Simulation summary

an estimate of Ce³⁺'s light (PBEsol ΔSCF and a learned potential's force constants) predicts that LuNaO2 in R-3m, no. 166 has an estimated Stokes shift of the Ce³⁺ emission of 0.15 eV and an est. emission FWHM per band (Ce³⁺ doublet, 300 K) of 167 meV.